DFT results

Crystal & Space group & Case & Functional & Remark & Result & experimental value \\
\hline
monoclinic Cd3Zn2Te4Se & Cm & at 3 GPa & revM06 & - & calculated electronic band gap 3.1 eV & - \\
orthorhombic Pt3Se & Cmcm & at 12 GPa & r²SCAN & - & lattice parameter a 8.703 Å; unit-cell edge length b 5.252 Å; lattice constant c 5.508 Å; ρ_calc 17.52 g cm⁻³; average nearest-neighbor distance ⟨dNN⟩ 2.506 Å; shortest Se–X distance (X in the first shell) 2.472 Å & - \\
tetragonal Ca2NiO3F & P4/nmm & on the lattice of Sr2NiO3F & LDA & - & magnetic moment per atom 0.1 μB/atom & - \\
tetragonal SrTiO3 & I4/mcm & - & GGA-PBEsol & - & mean atomic volume 12 A^3/atom & volume = 11.84 Å³/atom (diffraction) \\
MnCuGa2 & P4/mmm & - & GGA-PBEsol & without LO-TO splitting & highest phonon wavenumber at q = 0 (without LO–TO splitting) 255 cm^-1 & - \\
CrW3C2N2 & P-6m2 & - & vdW-DF-cx & doubtful: it includes the strain energy of another functional's geometry & formation energy -0.4 eV per atom & - \\
RbLaNiO3 & C2/m & - & PBE+U & - & lattice parameter a 13.48 Å; unit-cell edge length b 3.947 Å; lattice constant c 7.827 Å; conventional unit cell angle β 105.1 ° & - \\
Ca3Sc2O6 & I4/mmm & - & DD-PBE0 & - & calculated minimum direct band gap 5.064 eV & - \\
tetragonal Ce2HfN2S2 & I4/mmm & - & GGA-PBEsol & - & ρ_calc 7.454 g cm⁻³; average nearest-neighbor distance ⟨dNN⟩ 2.380 Å; lattice parameter a 4.172 Å; lattice constant c 14.10 Å; average nearest-neighbor distance at the 14-coordinate Ce site 3.044 Å & - \\
powellite (CaMoO4) & - & +1.6% biaxial strain in the (100) plane, other dimensions held & HSE & - & electron band mass 2.24 m0 & - \\
Ge2Bi2S5 & - & isolated sheet & HSE & - & calculated minimum direct band gap 1.219 eV & - \\
cubic K2IrBr6 & - & - & GGA-PBEsol & - & mean atomic volume 29 A^3/atom & - \\
tetragonal V2PtAuNi8 & P-4m2 & - & rVV10 & doubtful: it includes the strain energy of another functional's geometry & formation energy -0.1 eV per atom & - \\
monoclinic Sr2CuSb2O8 & C2/m & - & LDA & doubtful: it includes the strain energy of another functional's geometry & formation energy -1.9 eV per atom & - \\
rhombohedral PtCuSn6 & R-3 & on the lattice of PtAgSn6 & HSE & - & bulk elastic modulus 49 GPa & - \\
rhombohedral Al2AsSb & R3m & - & SevenNet-l3i5 (machine-learned potential) & without LO-TO splitting & highest phonon wavenumber at q = 0 (without LO–TO splitting) 348 cm^-1 & - \\